SnGe2Si5 (P3m1) (+1.6% biaxial strain in the (0001) plane) was studied in revTPSS, where its volume equals 22.4 Å³/atom.
Within PBE, SnGe3SeTe3 (Cm) (+2% biaxial strain in the (001) plane) is found to have a volume of 28.8 Å³/atom.
ZnGeN2 (R3m, no. 160) was studied in PBEsol, where its volume equals 11.5 Å³/atom. Measurements on ZnGeN2 (Pna21) find a volume of 11.40 Å³/atom (diffraction).
ZrSe2 (P21/c, no. 14) was studied in LDA, where its computed smallest direct gap equals 0.551 eV. Experiment gives ZrSe2 (P-3m1) a smallest direct gap of 1.61 eV.
Within PBE, Ge5Si9 (R3m, no. 160) (remark: without LO-TO splitting) is found to have a highest zone-center phonon of 482 cm-1.
Within r2SCAN, ordered Ga0.5Al0.5N (Cm, no. 8) (biaxial ε∥ = +2%, (100) plane) is found to have a computed smallest direct gap of 3.308 eV.
ordered Hf0.75Ti0.25O2 (Cmmm, no. 65) was studied in PBE, where its computed band gap equals 1.78 eV.
Cu2Ag2SeTe (P4mm, no. 99) was studied in PBEsol, where its lowest optical phonon at the zone centre (negative if imaginary) equals 30.72 cm⁻¹.
Within GFN1-xTB (tight binding), W3MoS3Se5 (Cm) (+0.8% biaxial strain in the (100) plane) is found to have a volume of 18.5 Å³/atom.
Mo2WTa (P2/m, no. 10) (ε_biax = +2% in the (001) plane, all other strains zero) was studied in EAM (force field), where its energy relative to the unstrained cell equals 23.18 meV/atom and its mean in-plane stress, positive in tension equals 10.89 GPa.
Within PBE, Sn2Ni2Cu3Ag (Amm2, no. 38) is found to have a longest distance from Cu to its first shell of neighbours of 2.961 Å.
Within PET-OMat-S (machine-learned potential), FeCo3 (P4/mmm) (-1% biaxial strain in the (100) plane) is found to have a volume of 11.0 Å³/atom.
Within LDA, CuGe2TiO5 (P3m1, no. 156) is found to have a formation energy of -1.59 eV/atom.
4H-SiC was studied in GW (G₀W₀@PBEsol), where its computed band gap equals 3.13 eV. In the lab, it shows a band gap of 3.23 eV (4H, approximate).
MgBaF4 (P4/mmm, no. 123) was studied in PBE, where its density equals 4.384 g/cm³, its mean distance to the nearest neighbour equals 2.357 Å, its lattice constant a equals 3.892 Å, its lattice constant c equals 5.941 Å and its mean distance from the Mg site to its 8 nearest neighbours equals 2.307 Å. When MgBaF4 (Cmc21) is measured, the density is 4.5 g/cm³.
zinc-blende HgSe was studied in LDA, where its shear modulus (Hill average) equals 10.36 GPa, its Young's modulus (Hill average) equals 29.38 GPa, its elastic constant C44 equals 17.05 GPa, its transverse speed of sound in a polycrystal equals 1.125 km/s and its elastic Debye temperature equals 124.7 K. In the lab, it shows a shear modulus of 14.8 GPa (isotropic average of measured elastic constants), a C44 of 22.7 GPa (zinc blende, 292 K, ultrasound) and a Debye temperature of 151 K (from elastic constants, 10 MHz pulse-echo elastic constants).
fluorite-type CoSi2 (biaxial ε∥ = +1%, (001) plane) was studied in PBEsol, where its volume equals 12.7 Å³/atom. As measured, unstrained CoSi2 (Fm-3m) has a volume of 12.87 Å³/atom (diffraction).
Within MS2, Pb9Sn4Si3 (P3m1, no. 156) is found to have a density of states within about 0.4 eV of the Fermi level of 0.292 states/eV per atom.
Within SCAN, AuPt (P4/mmm) is found to have a volume of 15.9 Å³/atom.
Within RPBE, Ti2ZrN2O (I4mm, no. 107) (biaxial ε∥ = +0.5%, (100) plane) is found to have a volume of 11.0 Å³/atom.
Within PBE, Al3PdNiY (P63/mmc, no. 194) is found to have a density of states within about 0.4 eV of the Fermi level of 0.463 states/eV per atom.
rutile HfO2 (P42/mnm) was studied in PBE, where its elastic constant C13 equals 144.3 GPa, its elastic constant C33 equals 466.4 GPa, its elastic constant C44 equals 104.2 GPa, its transverse speed of sound in a polycrystal equals 3.373 km/s and its elastic Debye temperature equals 480.2 K. When HfO2 (P21/c) is measured, the Debye temperature is 484 K (polycrystal, from elastic constants, from sonic-resonance elastic moduli).
Ge9Si5 (R3m, no. 160) was studied in PBE, where its formation energy equals 0.02 eV/atom.
Within PBEsol, Cs2PdI2F4 (C2/m) (+1% uniaxial strain along [010]) (remark: doubtful) is found to have an electron effective mass of 0.19 m_e.
Within PET-MAD-S 1.6+D3(BJ) (machine-learned potential), InGa3S4 (P3m1) is found to have an elastic constant C44 of 11.06 GPa and a Poisson's ratio (Hill average) of 0.261.
ordered Ge0.5Sn0.5C (P3m1, no. 156) was studied in rev-vdW-DF2, where its formation energy equals 0.94 eV/atom.
In3Au (I4/mmm, no. 139) was studied in PBEsol, where its density equals 10.10 g/cm³, its lattice constant a equals 4.464 Å and its mean distance from the Au site to its 12 nearest neighbours equals 3.157 Å.
NiRuSi4 (R-3m, no. 166) (pressurized to 6 GPa) was studied in RPBE, where its density of states within about 0.2 eV of the Fermi level equals 0.336 states/eV per atom.
In2Ga3P5 (R3m) was studied in PET-OMAD-S (machine-learned potential) (remark: without LO-TO splitting), where its highest zone-center phonon equals 365 cm-1.
Within SCAN, LiNa5Se6 (P-62m, no. 189) (pressurized to 3 GPa) (remark: doubtful: the k-mesh, or the interpolation on it, may be too coarse) is found to have a density of states within about 0.4 eV of the Fermi level of 0.220 states/eV per atom.
Within PBE, Re2YSiC (Cmcm, no. 63) (biaxial ε∥ = -2%, (001) plane) is found to have a volume of 15.4 Å³/atom.
Sc4CN3 (Pm-3m, no. 221) was studied in PBE, where its computed band gap equals 0.00 eV.